When TiRuAl₂ (space group F4̄3m) is calculated with ωB97X, the theoretical maximum gap around the Fermi energy is 5.109 eV and the theoretical E_LUMO − E_HOMO is 5.109 eV.
When Ga₇AlSe₇S (space group P3m1) is calculated with r2SCAN+D3(BJ), the theoretical maximum gap around the Fermi energy is 1.358 eV and the theoretical E_LUMO − E_HOMO is 1.358 eV.
We ran HSE06 on Ag on the As site (Ag_As) in CdAs₂ (space group I4₁22) (1-in-16 replacement) and found that its theoretical maximum gap around the Fermi energy is 0.792 eV and its theoretical E_LUMO − E_HOMO is 0.792 eV. As measured, undoped CdAs2 (I4122) has a band gap of 1.0 eV (approximate value, crystalline).
When Cu₂Ti₃O₈ (space group C2/m) is calculated with PBEsol (remark: not the ground state; doubtful), the theoretical maximum gap around the Fermi energy is 0.559 eV.
When B₄PAs₂Sb (space group Pmm2) is calculated with MVS, the theoretical maximum gap around the Fermi energy is 0.737 eV and the theoretical E_LUMO − E_HOMO is 0.737 eV.
We ran DD-r2SCANH on O on the N site (O_N) in HgCoC₄N₄Se₄ (space group P1) (1-in-8 replacement) (remark: doubtful) and found that its theoretical maximum gap around the Fermi energy is 1.483 eV.
We ran HSE06+D3(BJ) on Hf4ZrS2Se8 (space group P3m1) and found that its theoretical maximum gap around the Fermi energy is 0.952 eV and its theoretical E_LUMO − E_HOMO is 0.952 eV.
We ran DD-PBE0 on Ta on the W site (Ta_W) (site 1 of 3) in WSe₂ (space group P6̄m2) (1-in-12 replacement) and found that its theoretical maximum gap around the Fermi energy is 0.924 eV and its theoretical E_LUMO − E_HOMO is 0.000 eV. When WSe2 (P-6m2) is measured, the optical gap is 1.65 eV (film, 1 layer, A exciton absorption peak).
We ran LDA on Nb on the Se site (Nb_Se) (site 1 of 2) in 3R-InSe (1-in-14 replacement) and found that its theoretical maximum gap around the Fermi energy is 0.203 eV and its theoretical E_LUMO − E_HOMO is 0.000 eV. Experimentally, undoped InSe (γ, R3m) has a band gap of 1.25 eV (single crystal, 298 K, PL peak energy, exfoliated multilayer flake about 20 nm thick, photoluminescence).
When Sr substituting for Ca (6-fold site) in Ca2LaRuO6 (space group Pc) (1 in 8) is calculated with HSE06 (remark: not the ground state), the theoretical maximum gap around the Fermi energy is 2.432 eV, the theoretical E_LUMO − E_HOMO is 2.432 eV, the net spin magnetization integrated over the cell is 12 Bohr magnetons and the largest local magnetic moment (spin contribution) is 1.878 Bohr magnetons.
When Nb on the In site (Nb_In) in epsilon-In₂S₃ (1-in-12 replacement) is calculated with DD-PBE0 (remark: doubtful: the k-mesh, or the interpolation on it, may be too coarse), the theoretical maximum gap around the Fermi energy is 0.773 eV, the theoretical E_LUMO − E_HOMO is 0.000 eV, the net spin magnetization integrated over the cell is 0.500 Bohr magnetons and the largest local magnetic moment (spin contribution) is 0.336 Bohr magnetons. In the lab, undoped In2S3 (beta, tetragonal, I41/amd) shows a band gap of 2.0 eV (single crystal, optical absorption).
We ran r2SCAN+rVV10 on Ga15NiSb16 (space group I-43m) (remark: doubtful: the moment doesn't fit the electron count, so bands are partly filled on this k-mesh) and found that its theoretical maximum gap around the Fermi energy is 0.206 eV and its theoretical E_LUMO − E_HOMO is 0.000 eV.
We ran HISS on Ti substituting for Sc in a sheet of ScSe2 (1 in 12) and found that its theoretical maximum gap around the Fermi energy is 1.600 eV, its theoretical E_LUMO − E_HOMO is 1.600 eV, its net spin magnetization integrated over the cell is 1 Bohr magnetons and its largest local magnetic moment (spin contribution) is 0.369 Bohr magnetons.
We ran HSE06 on CsSrSbBr₆ (space group P312) and found that its theoretical maximum gap around the Fermi energy is 3.908 eV and its theoretical E_LUMO − E_HOMO is 3.908 eV.
When Mo on the Ge site (Mo_Ge) in stannite Cu₂HgGeS₄ (1-in-5 replacement) is calculated with HSE06 (remark: doubtful), the theoretical maximum gap around the Fermi energy is 0.798 eV. In the lab, undoped Cu2HgGeS4 (high-temperature orthorhombic, Pmn21) shows a band gap of 1.6 eV.
When Cd on the In site (Cd_In) (site 2 of 3) in ordered InP₀.₅As₀.₅ (space group I2₁2₁2₁) (1-in-16 replacement) is calculated with HSE06, the theoretical maximum gap around the Fermi energy is 0.804 eV and the theoretical E_LUMO − E_HOMO is 0.000 eV.